compound & symmetry & system & method & remark & result & measured \\
\hline
ScPd3 & Pm-3m & on the lattice of TiPd3 & r2SCAN & - & density of states within about 0.2 eV of the Fermi energy 0.603 states/eV per atom; average Fermi velocity 4.067 10⁵ m/s & - \\
cubic Laves phase LuAl2 & Fd-3m & - & PBEsol+SOC & - & density of states within about 0.2 eV of the Fermi energy 0.590 states/eV per atom & - \\
WC-type molybdenum phosphide & - & at 6 GPa & PBEsol & - & density of states within about 0.2 eV of the Fermi energy 0.365 states/eV per atom; average Fermi velocity 6.552 10⁵ m/s; orientationally averaged unscreened plasma frequency 5.698 eV; basal-plane Drude plasma energy ħω_p 5.388 eV; Drude plasma energy ħω_p along the c axis 6.271 eV; direction-averaged ρλ 10.87 10⁻¹⁶ Ω m² & - \\
Li2PdGa & F-43m & - & LAK & - & density of states within about 0.2 eV of the Fermi energy 0.353 states/eV per atom; average Fermi velocity 8.996 10⁵ m/s & - \\
NiAs-type platinum monobismuthide & - & - & LDA & - & density of states within about 0.2 eV of the Fermi energy 0.457 states/eV per atom; average Fermi velocity 8.997 10⁵ m/s & - \\
face-centered cubic lead & - & at 1 GPa & r2SCAN+rVV10 & - & density of states within about 0.2 eV of the Fermi energy 0.466 states/eV per atom; average Fermi velocity 15.16 10⁵ m/s & - \\
sodium (Na) & Im-3m & +0.5% biaxial strain in the (110) plane & vdW-DF2 & - & density of states within about 0.2 eV of the Fermi energy 0.424 states/eV per atom; average Fermi velocity 11.51 10⁵ m/s; orientationally averaged unscreened plasma frequency 6.257 eV; direction-averaged ρλ 13.83 10⁻¹⁶ Ω m²; energy relative to the unstrained structure 0.061 meV atom⁻¹; average in-plane normal stress (+ tensile, − compressive) 0.064 GPa & unstrained Na (bcc, Im-3m): plasma energy = 5.71 eV (optical) \\
B2 nickel monoaluminide & - & - & LDA & - & density of states within about 0.2 eV of the Fermi energy 0.396 states/eV per atom; average Fermi velocity 7.463 10⁵ m/s & - \\
D022 vanadium trialuminide & - & at 12 GPa & PBE & doubtful & density of states within about 0.2 eV of the Fermi energy 0.176 states/eV per atom & - \\
beryllium (Be) & P63/mmc & - & PW91 & - & density of states within about 0.2 eV of the Fermi energy 0.056 states/eV per atom; orientationally averaged unscreened plasma frequency 5.680 eV; basal-plane Drude plasma energy ħω_p 6.074 eV; Drude plasma energy ħω_p along the c axis 4.796 eV; direction-averaged ρλ 19.26 10⁻¹⁶ Ω m²; in-plane ρλ product 17.24 10⁻¹⁶ Ω m² & - \\
PdAuSiSb & P3m1 & - & WC & - & density of states within about 0.2 eV of the Fermi energy 0.399 states/eV per atom; average Fermi velocity 8.539 10⁵ m/s & - \\
fcc Ir & Fm-3m & +3% biaxial strain in the (001) plane & PBEsol & - & density of states within about 0.2 eV of the Fermi energy 0.971 states/eV per atom; average Fermi velocity 7.465 10⁵ m/s; orientationally averaged unscreened plasma frequency 10.36 eV; basal-plane Drude plasma energy ħω_p 10.48 eV; Drude plasma energy ħω_p along the c axis 10.11 eV; direction-averaged ρλ 3.750 10⁻¹⁶ Ω m² & Ir (Fm-3m): product of resistivity and mean free path = 3.8 10⁻¹⁶ Ω m² (film, 295 K, by Fuchs' model, Fuchs-Sondheimer fit of resistivity against thickness) \\
cubic tantalum carbide & - & +1.2% uniaxial strain along [001] & PBEsol & - & density of states within about 0.2 eV of the Fermi energy 0.314 states/eV per atom; average Fermi velocity 9.561 10⁵ m/s; orientationally averaged unscreened plasma frequency 8.239 eV; basal-plane Drude plasma energy ħω_p 8.262 eV; Drude plasma energy ħω_p along the c axis 8.192 eV; direction-averaged ρλ 7.017 10⁻¹⁶ Ω m² & unstrained TaC (Fm-3m): plasma energy = 7.9 eV (fit to optical phase data) \\
Cu3Sn & Pm-3m & on the lattice of Pt3Sn & AM05 & - & density of states within about 0.2 eV of the Fermi energy 0.339 states/eV per atom; average Fermi velocity 10.10 10⁵ m/s & - \\
hcp Li & P63/mmc & -1.5% uniaxial strain along [0001] & PBE & - & density of states within about 0.2 eV of the Fermi energy 0.486 states/eV per atom; average Fermi velocity 7.683 10⁵ m/s; orientationally averaged unscreened plasma frequency 6.580 eV; basal-plane Drude plasma energy ħω_p 6.531 eV; Drude plasma energy ħω_p along the c axis 6.678 eV; direction-averaged ρλ 9.545 10⁻¹⁶ Ω m² & unstrained Li (Im-3m): plasma energy = 6.4 eV (Drude fit to optical data) \\
Hf2ZrTiN4 & P4mm & - & r2SCAN+SOC & - & density of states within about 0.2 eV of the Fermi energy 0.354 states/eV per atom & - \\
D022 NbAl3 & I4/mmm & - & LDA & - & density of states within about 0.2 eV of the Fermi energy 0.131 states/eV per atom & - \\
TiZrC2 & I41/amd & on the lattice of HfZrC2 & r2SCAN & - & density of states within about 0.2 eV of the Fermi energy 0.136 states/eV per atom & - \\
Heusler LiPd2Ge & - & - & PBEsol & - & density of states within about 0.2 eV of the Fermi energy 0.443 states/eV per atom; average Fermi velocity 7.182 10⁵ m/s; orientationally averaged unscreened plasma frequency 7.034 eV; direction-averaged ρλ 7.787 10⁻¹⁶ Ω m² & - \\
B2 HfRu & - & - & LDA & - & density of states within about 0.2 eV of the Fermi energy 0.231 states/eV per atom; average Fermi velocity 6.940 10⁵ m/s; Voigt–Reuss–Hill shear modulus 108.1 GPa; E_VRH 281.2 GPa; C11 428.3 GPa; C12 137.7 GPa & - \\
gamma-CuTi-type ZrAg & - & - & LDA & - & density of states within about 0.2 eV of the Fermi energy 0.547 states/eV per atom; average Fermi velocity 4.950 10⁵ m/s & - \\
VZrTi2N2 & Amm2 & - & r2SCAN & - & density of states within about 0.2 eV of the Fermi energy 0.521 states/eV per atom; orientationally averaged unscreened plasma frequency 3.358 eV; direction-averaged ρλ 15.41 10⁻¹⁶ Ω m² & - \\
hafnium carbide (HfC) & Fm-3m & on the lattice of TiC & PBEsol & - & density of states within about 0.2 eV of the Fermi energy 0.123 states/eV per atom & - \\
NiAs-type nickel(II) sulfide & - & - & LDA & - & density of states within about 0.2 eV of the Fermi energy 0.600 states/eV per atom & - \\
RuWMo2 & Fm-3m & on the lattice of NbWMo2 & LDA & - & density of states within about 0.2 eV of the Fermi energy 1.319 states/eV per atom; average Fermi velocity 3.499 10⁵ m/s & - \\
silver (Ag) & Fm-3m & -3% biaxial strain in the (001) plane & SCC-DFTB (tight binding) & - & density of states within about 0.2 eV of the Fermi energy 0.336 states/eV per atom; average Fermi velocity 11.69 10⁵ m/s; energy relative to the unstrained structure 2.700 meV atom⁻¹; average in-plane normal stress (+ tensile, − compressive) -1.302 GPa & - \\
palladium (Pd) & Fm-3m & +2.25% biaxial strain in the (001) plane & r2SCAN & - & density of states within about 0.2 eV of the Fermi energy 1.994 states/eV per atom; average Fermi velocity 3.012 10⁵ m/s; orientationally averaged unscreened plasma frequency 7.320 eV; basal-plane Drude plasma energy ħω_p 7.323 eV; Drude plasma energy ħω_p along the c axis 7.315 eV; direction-averaged ρλ 4.417 10⁻¹⁶ Ω m² & unstrained Pd (Fm-3m): plasma energy = 5.67 eV (from infrared Drude fit, optical), plasma energy = 6.5 eV (crystalline, Drude range up to 0.16 eV, damping 0.16 eV, optical), plasma energy = 6.5 eV (crystalline, Drude fit) \\
cubic zirconium nitride & - & +1.5% shear strain between [110] and [001] & PBEsol & - & density of states within about 0.2 eV of the Fermi energy 0.327 states/eV per atom; average Fermi velocity 10.23 10⁵ m/s; orientationally averaged unscreened plasma frequency 8.876 eV; direction-averaged ρλ 6.588 10⁻¹⁶ Ω m²; energy relative to the unstrained structure 1.086 meV atom⁻¹; shear stress σs 1.905 GPa & ZrN (Fm-3m): plasma energy = 7.66 eV (film, 295 K, Drude-Lorentz fit to published optical spectra) \\
purple plague (AuAl2) & Fm-3m & - & revPBE & - & density of states within about 0.2 eV of the Fermi energy 0.301 states/eV per atom; average Fermi velocity 11.22 10⁵ m/s & - \\
fluorite-type AuGa2 & - & +3% biaxial strain in the (001) plane & PBEsol & - & density of states within about 0.2 eV of the Fermi energy 0.318 states/eV per atom; average Fermi velocity 10.94 10⁵ m/s; orientationally averaged unscreened plasma frequency 7.680 eV; basal-plane Drude plasma energy ħω_p 7.951 eV; Drude plasma energy ħω_p along the c axis 7.108 eV; direction-averaged ρλ 10.24 10⁻¹⁶ Ω m² & - \\
ScPd2Al & Fm-3m & on the lattice of ScAg2Al & PBEsol & - & density of states within about 0.2 eV of the Fermi energy 0.515 states/eV per atom; average Fermi velocity 6.131 10⁵ m/s & - \\
WRuN & P4/nmm & - & PBEsol & - & density of states within about 0.2 eV of the Fermi energy 0.685 states/eV per atom; orientationally averaged unscreened plasma frequency 5.950 eV; basal-plane Drude plasma energy ħω_p 6.796 eV; Drude plasma energy ħω_p along the c axis 3.719 eV; direction-averaged ρλ 7.336 10⁻¹⁶ Ω m²; in-plane ρλ product 5.740 10⁻¹⁶ Ω m² & - \\